Formula  Space group  Case  Method  Remark  Result  experiment
Ir2NiGe2Si  P3m1  -  PBEsol  -  ρ 12.13 g/cm³; average nearest-neighbor distance 2.497 Å; a-axis lattice constant 4.086 Å; lattice constant c 5.836 Å; mean bond length between the Ir site and its 14 nearest neighbours 2.897 Å  -
rock-salt ClRb  Fm-3m  at 1.5 GPa  r²SCAN  -  Tm 1109 K  ClRb (cubic, Fm-3m) at ambient pressure: melting point = 718 °C
AlO4P  I-4  -  r²SCAN  -  volume 15.4 Å^3/atom  volume = 12.94 Å³/atom (diffraction)
O5Ta2  Pmm2  +3% equibiaxial strain in (001)  PBEsol  -  a-axis lattice constant 3.949 Å; b-axis lattice constant 7.529 Å; lattice constant c 6.087 Å; ρ 8.108 g/cm³; average nearest-neighbor distance 1.961 Å; smallest first-neighbour distance of tantalum 1.925 Å  unstrained O5Ta2 (phase not stated): density = 8.02 g/cm³
CdSiSb2  P4/mmm  -  SevenNet-0 (machine-learned potential)  -  volume 24.3 Å^3/atom  -
Cs2S4Si  C2/m  -  PBEsol  -  ρ 3.252 g/cm³; average nearest-neighbor distance 2.491 Å; a-axis lattice constant 14.52 Å; b-axis lattice constant 7.270 Å; lattice constant c 9.712 Å; β (conventional cell) 122.8 °  -
RuSb4  P2_1/c  -  r²SCAN  -  mean bond length between the Sb site and its 4 nearest neighbours 2.802 Å  -
AlFePtRh  Pmmm  -  PBEsol  -  ΔEf -0.54 eV per atom  -
beta-N4Si3  -  P63 before optimization  LDA  -  bulk modulus B 247 GPa  bulk modulus = 234 GPa (β)
BaHgSb2Sr  P3m1  -  PBEsol  -  volume 34.5 Å^3/atom  -
ordered In0.25Al0.75N  P3m1  at 10 GPa  PBE0@PBE  -  theoretical smallest valence-to-conduction band gap at the same k-point 3.409 eV  -
Sn3GeO8  Immm  -0.75% uniaxial strain along [010]  rigid-ion Morse (force field)  -  strain energy per atom 0.725 meV/atom; applied uniaxial stress (σ > 0 for tension) -2.759 GPa  -
Ba2O6TiZr  P4/mmm  -2% equibiaxial strain in (110)  r²SCAN  -  a-axis lattice constant 5.765 Å; lattice constant c 4.044 Å; ρ 6.301 g/cm³; average nearest-neighbor distance 2.159 Å; smallest first-neighbour distance of titanium 1.936 Å; longest Ti bond length in the first coordination shell 2.022 Å  -
PbTiBr6  P312  -  MS2  doubtful: it includes the strain energy of another functional's geometry  ΔEf -1.19 eV per atom  -
SrMn2ZrO6  P4/mmm  at 12 GPa  AM05  -  density of states N(E) averaged over approximately EF ± 0.2 eV 0.391 states/eV per atom; spin polarisation near the Fermi level -45.36 %; maximum site-projected spin moment 2.206 μ_B  -
AsCa2F  P-3m1  -  HSE06@PBE  -  theoretical energy gap 0.61 eV  -
1T-PtSe2  P-3m1  +2.4% biaxial strain in the (0001) plane, other dimensions held  vdW-DF-C09  without LO-TO splitting  highest phonon wavenumber at q = 0 (without LO–TO splitting) 207 cm^-1  -
MoS4Zr  P-6m2  under uniaxial strain of -1.6% in the [0001] direction  PW91  doubtful  density of states N(E) averaged over approximately EF ± 0.2 eV 0.182 states/eV per atom  -
O2PbSeV  P4/mmm  with the lattice vectors of PbZrO2Se  PBEsol  -  density of states N(E) averaged over approximately EF ± 0.2 eV 0.423 states/eV per atom; spin polarisation near the Fermi level 93.82 %; maximum site-projected spin moment 1.049 μ_B  -
Co2Cu  I4/mcm  -  EAM (force field)  -  volume 12.1 Å^3/atom  -
BrSbSi  P3m1  -  rev-vdW-DF2  -  ΔEf -0.01 eV per atom  -
rutile F2Zn  P4_2/mnm  at 2.5 GPa  GLLB-SC  -  theoretical smallest valence-to-conduction band gap at the same k-point 6.692 eV  F2Zn (P42/mnm) at ambient pressure: band gap = 7.0 eV
fluorite O2Ti  -  -  PET-OMat-S (machine-learned potential)  -  lowest ω_opt(Γ) (< 0 if imaginary) -50.35 cm^-1  -
B1 NSc  -  +1.5% equibiaxial strain in (001)  PET-OMat-S (machine-learned potential)  without LO-TO splitting  highest phonon wavenumber at q = 0 (without LO–TO splitting) 310 cm^-1  NSc (Fm-3m): highest zone-centre phonon = 340.7 cm⁻¹ (film, spectroscopic ellipsometry)